First-principles data

According to DFT (r2SCAN), Ru3Si (space group P4/mmm, tetragonal) has a B0 of 304 GPa.
According to DFT (r2SCAN), Ga2BaO4 (space group P2_1, monoclinic) has a B0 of 79 GPa.
According to r2SCAN+rVV10, MoZnN2 (space group P6_3mc, hexagonal) has a B0 of 262 GPa.
At the r2SCAN+rVV10 level, SnZnCuAgTe4 (space group I-4, tetragonal) shows a B0 of 50 GPa.
According to DFT (r2SCAN), chalcopyrite GaSb0.5As0.5 has a B0 of 62 GPa.
According to DFT (r2SCAN), ZnOs5Si4 (space group P4/mmm, tetragonal) has a B0 of 284 GPa.
According to DFT (r2SCAN), GaZr16Si7 (space group I422, tetragonal) has a B0 of 129 GPa.
At the DFT (r2SCAN) level, Cd15RhO8Te8 (space group C2) shows a B0 of 67 GPa.
According to DFT (r2SCAN), Fe2CaB6 (space group Immm, orthorhombic) has a B0 of 203 GPa.
According to DFT (r2SCAN), TaWSi (space group Pnma) has a B0 of 253 GPa.
At the r2SCAN+rVV10 level, Zn2EuSb2 (space group P-3m1, trigonal) shows a B0 of 52 GPa.
At the DFT (r2SCAN) level, Zr4Sc5N10 (space group C2/m, monoclinic) shows a B0 of 216 GPa.
At the DFT (r2SCAN) level, Zn2Pd3Mg3 (space group R3m, rhombohedral) shows a B0 of 98 GPa.
At the r2SCAN+rVV10 level, Bi2SnAl4Te (space group I-42m, tetragonal) shows a B0 of 47 GPa.
At the DFT (r2SCAN) level, glaserite-type V2ScK3O8 shows a B0 of 56 GPa.
At the DFT (r2SCAN) level, CrAgSe2 (space group R3m, rhombohedral) shows a B0 of 71 GPa. Experiment gives CrAgSe2 (R3m) a bulk modulus of 57.8 GPa (roughly, at room temperature, from ultrasonic speeds of sound).
At the DFT (r2SCAN) level, GaY2S (space group Cmcm, orthorhombic) shows a B0 of 84 GPa.
According to DFT (r2SCAN), WSi35C36 (space group P3m1) has a B0 of 225 GPa.
According to DFT (r2SCAN), Mo2GaLiO8 (space group P-1, triclinic) has a B0 of 61 GPa.
According to r2SCAN+U, NiSiO3 (space group C2/c, monoclinic) has a B0 of 125 GPa.
At the DFT (r2SCAN) level, SnCo8 (space group I4/mmm, tetragonal) shows a B0 of 181 GPa.
According to DFT (r2SCAN), HgCa3 (space group Pnma, orthorhombic) has a B0 of 25 GPa.
According to DFT (r2SCAN), Cu2MgLa (space group P6_3/mmc, hexagonal) has a B0 of 59 GPa.
According to DFT (r2SCAN), Ba2Pd9Sb3 (space group C2/c) has a B0 of 81 GPa.